Simulation summary

| Crystal | Space group | Case | Functional | Atomic volume [Å³ per atom] | experiment |
|---|---|---|---|---|---|
| CaCu5-type LaCo5 | P6/mmm | -1% uniaxial strain along [1-100] | DFT (PBEsol) | 13.9 | unstrained LaCo5 (P6/mmm): volume 14.96 Å³/atom (diffraction) |
| Ce<sub>3</sub>ZrO<sub>8</sub> | No. 15 | - | DFT (PBEsol) | 12.7 | - |
| TaNbMo<sub>3</sub> | No. 160 | +1.2% uniaxial strain parallel to [1-100] | r2SCAN meta-GGA | 16.6 | - |
| MnP-type FeAs | Pnma | +0.8% biaxial strain in the (001) plane | DFT (PBEsol) | 13.0 | unstrained FeAs (Pnma): volume 13.81 Å³/atom (diffraction) |